First-principles data

The (11-20) surface of Ga2AlP3 in P3m1 (5.8 Å film) was studied in PET-OMAD-S+D3(BJ) (machine-learned potential), where its surface formation energy equals 1.25 J/m2.

P substituting for As in CaNi2As2 in I4/mmm (1 in 10) was studied in LDA, where its density of electronic states g(E) within roughly 0.4 eV on either side of the Fermi level equals 0.543 states/eV per atom.

A (110)-oriented surface of tetragonal FeRuV2 in No. 123 (8.3 Å thin film) was studied in GGA-PBEsol, where its surface formation energy equals 2.72 J/m2.

Sc2O3 in R-3c was studied in r2SCAN+rVV10, where its second-order elastic constant C44 equals 93.75 GPa, its Poisson's ratio (Voigt–Reuss–Hill average) equals 0.299, its polycrystalline P-wave velocity equals 8.894 km/s, its polycrystalline transverse sound velocity equals 4.765 km/s and its ΘD (elastic) equals 700.0 K. In experiments on Sc2O3 (Ia-3), the Poisson's ratio is 0.288 (polycrystal, 99.8% dense, ultrasonic pulse-echo), the longitudinal speed of sound is 8.803 km/s (polycrystal, 99.8% dense, ultrasonic pulse-echo) and the transverse speed of sound is 4.801 km/s (polycrystal, 99.8% dense, ultrasonic pulse-echo).

Within GGA-PBE, the (100) surface of Ca6AuMg in C2/m (17.7 Å film) is found to have a density of electronic states g(E) within roughly 0.2 eV on either side of the Fermi level of 1.012 states/eV per atom.

Within PBE+D3, the (11-20) surface of SnSiGe2 in R3m (8.2 Å film, hydrogen-capped) is found to have a calculated smallest direct gap of 1.151 eV.

Within GGA-PBE, gallium incorporated on the zinc sublattice in orthorhombic Al4PdZn in No. 23 ((100)-oriented, in-plane biaxial strain of -1.2%, 1 of 4 sites doped) is found to have a density of electronic states g(E) within roughly 0.4 eV on either side of the Fermi level of 0.337 states/eV per atom.

Within MACE-MPA-0 (machine-learned potential), monoclinic AlIn2NP2 in No. 6 is found to have a mean atomic volume of 20.0 Å3/atom.

Within optB86b-vdW, the (001) surface of B19 WIr in Pmma (4.9 Å film) is found to have a density of electronic states g(E) within roughly 0.2 eV on either side of the Fermi level of 0.964 states/eV per atom.

Within GGA-PBEsol, wolframite NiO4W (remark: not the ground state) is found to have a largest single-site spin moment (m_max) of 1.499 μ_B. In the lab, NiO4W (P2/c) shows an ordered moment of 2.25 μB (single crystal, for Ni, single-crystal neutron diffraction).

A (11-20)-oriented surface of rhombohedral BaC2MgO6 in No. 166 (5.0 Å thin film) was studied in r²SCAN, where its calculated smallest direct gap equals 4.689 eV.

Within GGA-PBE, monoclinic GaPRu2 in No. 4 is found to have a formation energy of -0.41 eV/atom.

Neutral antisite cobalt on the aluminum sublattice (next to 6 Al, 4 Co and 4 Ir) in tetragonal Al3CoCuIr in No. 99 (24-atom supercell, elemental reference states) was studied in MACE-MPA-0 (machine-learned potential), where its formation energy E_f equals 1.68 eV.

A (110)-oriented surface of rock-salt MgO (10.5 Å thin film) was studied in MACE-MPA-0 (machine-learned potential), where its surface formation energy equals 1.99 J/m2. In experiments on MgO (Fm-3m), the mean surface energy is 1 J/m² (298 K, in vacuum or inert gas).

Within GGA-PBEsol, D019 Co3W is found to have a cell length a of 5.055 Å, a c-axis lattice parameter of 4.052 Å, a density of 13.36 g cm⁻³, an average nearest-neighbour interatomic distance of 2.471 Å and a shortest interatomic contact of 2.454 Å. When it is measured, a = 5.13, c = 4.13 Å (Ni3Sn type (D0_19), X-ray diffraction).

A (11-20) slab of LuMg (approximately 10 Å thick, with Y on the outermost Lu sites) was studied in GGA-PBEsol, where its calculated Eg equals 0.00 eV.